Within HSE06, Li2BaSiTe4 in I-42m is found to have a volume of 31.6 Å³/atom.
the Ni$_2$Co$_3$O$_8$ (20$\bar{1}$) surface in C2/m was studied in r2SCAN, where its surface energy equals 1.16 J/m2.
Within r2SCAN, Fe$_8$Co$_2$Ge in P$\bar{1}$ (remark: 38% if the elements aren't told apart) is found to have a share of the equilibrium shape on its main form of face of 10 %.
Be on Al's site in AlAsO4 in I-4 was studied in r²SCAN+rVV10, against HSE06's band edges, where its defect's deepest level, from the nearer band edge equals 2.93 eV and its dopant acceptor level above the valence-band top equals 2.93 eV.
Within HSE06, Tl2Mo2TeO9 in P21/c is found to have a theoretical band gap of 3.15 eV.
Within r2SCAN, the (110) surface of Cu4Al in P213 is found to have a surface energy of 1.69 J/m2.
Within the study of adsorption in HSE06 (starting from r²SCAN's structures), the ZnSn(BO$_3$)$_2$ (0001) surface in R$\bar{3}$ (remark: at this coverage) is found to have an adsorption energy of OH by HSE06 of 2.30 eV.
Within HSE06+D3, BeAl$_2$SiN$_4$ in I$\bar{4}$2m is found to have a theoretical least direct gap of 4.69 eV, a density of 3.34 g/cm³ and an energy above competing phases of 54 meV/atom.
Ti$_3$Cu$_4$Al$_2$ in P6$_3$/mcm was studied in r2SCAN, where its density equals 5.87 g/cm³, its energy above competing phases equals 83 meV/atom, its cohesive energy equals 4.33 eV/atom and its states at Fermi level equals 0.62 per eV per atom.
Within DD-RSH-CAM with spin-orbit coupling, Bi$_3$SbO$_7$ in P$\bar{1}$ is found to have a theoretical band gap of 3.94 eV. Experimentally, Bi3SbO7 (P-1) has a band gap of 2.71 eV (powder, UV-vis diffuse reflectance).
A $\mathrm{Zn_{i}}$ center in Ni$_{13}$Pd$_2$ in P$\bar{1}$ was studied in r2SCAN (remark: with one Ni atom pushed out of its site, with the framework broken), where its binding energy of one added Zn atom equals -0.42 eV.
The (102) surface of MgSnSb2 in I-42d was studied in r2SCAN, where its surface energy equals 0.53 J/m2.
Within HSE06, Cd3ZnTe4 in P-43m is found to have a theoretical least direct gap of 1.71 eV.
Within r2SCAN, CdNi4Tb in F-43m is found to have an energy of formation of -0.33 eV/atom.
The (010) surface of CuMnVO4 in Cmcm was studied in r2SCAN, where its ionization energy equals 5.80 eV.
Bi$_2$ZnO$_4$ in C2/m was studied in r²SCAN+rVV10, where its density equals 8.83 g/cm³, its energy above competing phases equals 57 meV/atom and its cohesive energy equals 3.98 eV/atom.